DFT results

Q: What does PBEsol give for C₅Si₃W₂ (space group I4̄m2) (-1% equibiaxial strain in (001))?
A: The ΔE vs. the undeformed cell is 2.802 meV atom⁻¹ and the ⟨σ∥⟩ (tension positive) is -3.791 GPa.

Q: What does MACE-MPA-0+D3(BJ) (machine-learned potential) give for WMoSe4 (space group Pmmn) (+0.5% uniaxial strain along [010])?
A: The lowest ω_opt(Γ) (< 0 if imaginary) is 21.15 cm^-1.

Q: What does LAK give for PdAuSn4Sb4 (space group C222)?
A: The theoretical bandgap is 0.0 eV.

Q: What does SevenNet-l3i5 (machine-learned potential) give for AgCuNiPd (space group Cm) (remark: without LO-TO splitting)?
A: The highest optical phonon frequency at Γ is 233 cm^-1.

Q: What does PET-OMat-S (machine-learned potential) give for Cu₃Mg₃S₅Se (space group P3m1)?
A: The isotropic shear modulus μ (Hill approximation) is 12.95 GPa, the Hill-averaged Young's modulus is 36.32 GPa, the C11 is 85.01 GPa, the C12 is 54.78 GPa, the C13 is 44.93 GPa and the C33 is 99.16 GPa.

Q: What does LDA give for PbSiSn₂ (space group Pmm2) (-1.5% equibiaxial strain in (001))?
A: The ΔE vs. the undeformed cell is 3.594 meV atom⁻¹ and the ⟨σ∥⟩ (tension positive) is -1.307 GPa.

Task: estimate the PBE result for AlTa2IrCo8 (space group Cm).
Answer: enthalpy of formation -0.2 eV atom⁻¹

Task: estimate the PBEsol result for MoTaW₂ (space group P2/m).
Answer: cell volume per atom 16 Å³ per atom

Task: estimate the PBE result for Rb4NiAu6Si2 (space group R-3m).
Answer: largest atomic spin magnetic moment 0.000 μB

Task: estimate the LDA result for AgAuNi₄Sn₄ (space group Pm) (+2.4% strain along the [010] axis, no transverse cell relaxation).
Answer: mean nearest-neighbour (NN) spacing 2.555 Å, shortest Ni–neighbor distance in the first coordination shell 2.479 Å and longest Ni bond length in the first coordination shell 2.822 Å

As measured, unstrained AlSb (F-43m) has a volume of 28.86 Å³/atom (diffraction).
Q: What does PBE give for AlSb (+3% equibiaxial strain in (111))?
A: The cell volume per atom is 32 Å³ per atom.

Task: estimate the revPBE result for NiAuSi4 (space group P4/mmm) (at 6 GPa).
Answer: cell volume per atom 15 Å³ per atom